DFT results

Formula  Space group  System  Theory  Remark  Result  observed
orthorhombic KLiO6Ta2  No. 25  -  GGA-PBE  -  calculated direct band gap 2.307 eV  -
Co3Ni2Si10  C2/m  +3% uniaxial strain along [010]  SCAN  -  density of states N(E) averaged over approximately EF ± 0.4 eV 0.214 states/eV per atom  -
VSnS4  C2/m  +2.4% uniaxial strain along [001]  DFT-LDA  -  cell volume per atom 18.7 Å3/atom  -
Ga2AlBi3  I-4m2  -  MACE-MPA-0 (machine-learned potential)  -  E_form 0.03 eV per atom  -
monoclinic HfMo5N6  No. 12  -  rVV10  -  density of states N(E) averaged over approximately EF ± 0.4 eV 0.374 states/eV per atom  -
rhombohedral CdSeTe4Zn4  No. 166  -  DFT-LDA  doubtful  density of states N(E) averaged over approximately EF ± 0.2 eV 0.365 states/eV per atom  -
monoclinic Ag3Au2Co3Sn4  No. 10  -  GGA-PBEsol  -  density of states N(E) averaged over approximately EF ± 0.4 eV 0.666 states/eV per atom; spin polarisation in the vicinity of the Fermi level -31.73 %; highest spin magnetic moment among all atomic sites 0.902 μ_B  -
cubic Cs2F6InTl  No. 225  -  PET-OMAD-S (machine-learned potential)  -  cell volume per atom 20.9 Å3/atom  -
wurtzite SeZn  No. 186  biaxially strained by +2% in the (0001) plane  PBE+rVV10L  doubtful: it includes the strain energy of another functional's geometry  strain-induced change in total energy -2.917 meV atom⁻¹  -
NaTi2O3  P-3m1  -3.6% uniaxial strain along [11-20], other dimensions held  GGA-PBE  -  mean distance to the closest neighbouring atom 2.115 Å; minimum first-shell distance around Ti 2.070 Å; longest Ti–X distance (X = first-shell neighbor) 2.103 Å  -
CuPt-ordered InAlP2  R3m  +2.25% uniaxial strain along [11-20], other dimensions held  DFT-LDA  doubtful: it includes the strain energy of another functional's geometry  strain-induced change in total energy 16.81 meV atom⁻¹  -
tetragonal AlCa2O6Ta  No. 87  -  HSE06@PBE  -  calculated direct band gap 6.026 eV  -
orthorhombic MoSe4W  No. 59  uniaxial strain ∥ [010]: +0.5%  GFN1-xTB (tight binding)  without LO-TO splitting  highest phonon wavenumber at q = 0 (without LO–TO splitting) 305 1/cm  -
CoPd3Cu2Sn6  P-3m1  -2% uniaxial strain along [0001]  GGA-PBEsol  -  cell volume per atom 18.5 Å3/atom  -
tetragonal CNaPTi2  No. 99  -  PET-OMAD-S (machine-learned potential)  -  E_form -0.42 eV per atom  -
rhombohedral BrHg2P  No. 166  -  GGA-PBE  -  E_form 0.02 eV per atom  -
InAlO3  R32  -  PBE0@PBE  -  calculated direct band gap 4.910 eV  -
Pb3GeSSe2Te  -  sheet  HSE  -  calculated E_gap 1.61 eV  -
Hf3Se5Te  -  two-dimensional (2D) nanosheet, uniaxial ε = -0.8% along the shortest lattice translation  HSE06@PBE  -  ionisation energy 5.65 eV  -
trigonal C2N2Nb3V  No. 156  -  GGA-PBEsol  -  cell volume per atom 10.4 Å3/atom  -
In2Ga3As5  R3m  on the lattice of In2Ga3P5  GFN1-xTB (tight binding)  without LO-TO splitting  highest phonon wavenumber at q = 0 (without LO–TO splitting) 282 1/cm  unstrained In0.4Ga0.6As (alloy, F-43m): highest zone-centre phonon 260 cm⁻¹ (far-infrared reflectivity)
orthorhombic As2BaFeHg  No. 22  -  GGA-PBE  -  E_form -0.29 eV per atom  -
orthorhombic GeO4Zr  No. 65  -  SCAN  -  electron effective mass m* 0.39 m0  -
NbN  Fm-3m  -  GGA-PBE  -  C44 75.58 GPa; Poisson's ratio νH in the Hill approximation 0.320; polycrystalline longitudinal sound velocity 7.628 km/s; aggregate shear-wave velocity VS 3.924 km/s; θD from elastic constants 589.7 K  C44 117 GPa (295 K, neutron scattering), Poisson's ratio 0.26 (sound velocity), Debye temperature 363 K (calorimetric, heat capacity); NbN (hexagonal epsilon-NbN, P63/mmc): longitudinal speed of sound 8.77 km/s (ceramic, 300 K, ultrasonic interferometry), transverse speed of sound 4.91 km/s (ceramic, 300 K, ultrasonic interferometry)